tetragonal CHf3N3Zr (I4mm) (keeping the Hf3TiCN3 lattice) was studied in GGA-PBEsol, where its ρ(300 K) equals 10.5 μΩ·cm.

Within r2SCAN meta-GGA, tetragonal PdPt3 (I4/mmm) is found to have a ρ(300 K) of 14.3 μΩ·cm.

ZrWSi (Fmmm) was studied in r2SCAN meta-GGA, where its ρ(300 K) equals 56.0 μΩ·cm.

hexagonal AuC2GeHf4 (P-6m2) was studied in GGA-PBEsol, where its ρ(300 K) equals 31.1 μΩ·cm.

In experiments on ScPd2Sn (Fm-3m), the resistivity is 86.38 μΩ cm (polycrystal, 300 K, ac van der Pauw four-probe). Heusler ScPd2Sn (Fm-3m) was studied in GGA-PBEsol, where its ρ(300 K) equals 51.8 μΩ·cm.

Within GGA-PBEsol, Zr4AlAsN2 (P-6m2) is found to have a ρ(300 K) of 39.7 μΩ·cm.

orthorhombic Mo4TaTi (Cmmm) was studied in GGA-PBEsol, where its ρ(300 K) equals 5.8 μΩ·cm.

hexagonal Hf2NPd (P63/mmc) was studied in r2SCAN meta-GGA, where its ρ(300 K) equals 50.3 μΩ·cm.